Crystal, Space group, System, Theory, Remark, Result, observed
tetragonal PbTiO3, P4mm, -, DFT (PBE), -, computed largest Eg near the Fermi energy 1.721 eV; computed energy gap between occupied and unoccupied states 1.721 eV, -
SrBiO₂Br, Cmcm, -, DFT (PBE), -, volume 22.2 Å3/atom, volume = 20.88 Å³/atom (diffraction)
Fe (elemental iron), I4/mmm, -, DFT (PBE), -, a-axis lattice constant 2.418 angstrom; c-axis lattice parameter 3.687 angstrom, -
C54 titanium digermanide, -, -, DFT (r2SCAN), -, a-axis lattice constant 5.030 angstrom; unit cell dimension b 8.615 angstrom; c-axis lattice parameter 8.759 angstrom; mass density 6.760 g/cc; avg. NN distance rNN 2.623 angstrom; shortest interatomic distance 2.623 angstrom, "a = 8.618, b = 5.037, c = 8.796 Å (powder XRD, on the paper's own axes), density = 6.69 g/cm³ (TiSi2 type, X-ray)"
CdZn₅S₃Se₃, Cm, -, DFT-LDA, -, volume 21.0 Å3/atom, -
scandium indium oxide (ScInO₃), R3c, "(112̄0) surface plane, 8.0 Å film", SCAN, doubtful: it includes the strain energy of another functional's geometry, surface energy γ 1.52 J/m^2, -
mercury magnesium selenide (HgMgSe₂), P3m1, -, DFT (r2SCAN), -, computed largest Eg near the Fermi energy 0.665 eV; computed energy gap between occupied and unoccupied states 0.665 eV, -
WMo2S6, -, sheet, DFT-LDA, -, computed band gap 1.75 eV, -
intermetallic MnZn₃, P6₃/mmc, "(0001) surface plane, 8.7 Å film", PET-OMat-S (machine-learned potential), -, surface energy γ 0.94 J/m^2, -
intermetallic ZnIn₂, I4/mcm, "(101) surface plane, 10.9 Å film", DFT (PBEsol), -, work function Φ 4.08 eV, -
Zr₂CN, R3̄m, "(101̄0) surface plane, 5.7 Å film", DFT (PBE), -, avg. NN distance rNN 2.102 angstrom; distance between the top and bottom atomic planes of the slab 4.287 angstrom; shortest interatomic distance 2.063 angstrom, -
cadmium zinc selenide (Cd₃ZnSe₄), Pmm2, -, DFT-LDA, -, K0 59 GPa, -
Ga₄PAs₂Sb, Cm, "(010) surface plane, 8.2 Å film", DFT (PBE), -, surface energy γ 0.49 J/m^2, -
eitelite Na₂MgC₂O₆, -, "substitutional mercury on the sodium site, 1 in 8", DFT (r2SCAN), -, total magnetization of the cell 0.999 μ_B; maximum atom-resolved spin moment 0.421 μ_B, -
TaSb₃O₈F₄, Fmmm, -, SevenNet-0 (machine-learned potential), -, volume 15.1 Å3/atom, -
Co3Au, Pm-3m, -, DFT (PBE), -, D(E) averaged from about 0.2 eV below to about 0.2 eV above EF 1.013 states/eV per atom; Fermi velocity averaged over the Fermi surface 3.506 10⁵ m/s; spin polarisation of the electronic states near the Fermi level -74.04 %; maximum atom-resolved spin moment 1.786 μ_B, -
Al₂InGa₂P₃As₂, Cm, -, PET-OMat-S (machine-learned potential), -, enthalpy of formation -0.41 eV/atom, -
Co2NiSi6, C2/m, "Ge substituting for Si (next to 4 Co), 1 in 24", DFT (PBE), -, D(E) averaged from about 0.4 eV below to about 0.4 eV above EF 0.240 states/eV per atom, -
Bi4Se3Te3, P2/m, "sheet, 1 layer", GLLB-SC, -, computed minimum direct energy gap 2.127 eV, -
ZrTiO₄ (zirconium titanate), P2₁2₁2, "(010) surface plane, 5.1 Å film", DFT (PBE), -, E_vac − E_VBM 6.69 eV, -
black arsenic, -, "2D form, 3 layers", DFT (r2SCAN), -, D(E) averaged from about 0.2 eV below to about 0.2 eV above EF 0.051 states/eV per atom, -
hafnium tantalum niobium carbide (HfTaNbC₃), I4mm, "substitutional boron on the carbon site (next to 4 Hf, 1 Nb and 1 Ta), 16.7% B", DFT (PBE), -, D(E) averaged from about 0.4 eV below to about 0.4 eV above EF 0.319 states/eV per atom, -
Si₇C₃Ge₄, Imm2, "substitutional gallium on the silicon site (site 6 of 7), 14.3% Ga", DFT (PBEsol), -, D(E) averaged from about 0.4 eV below to about 0.4 eV above EF 0.150 states/eV per atom, -
A-type yttrium(III) oxide, -, "(0001) surface plane, 5.9 Å film", DFT (r2SCAN), -, CBM depth below vacuum 2.17 eV, Y2O3 (Ia-3): electron affinity = 1.84 eV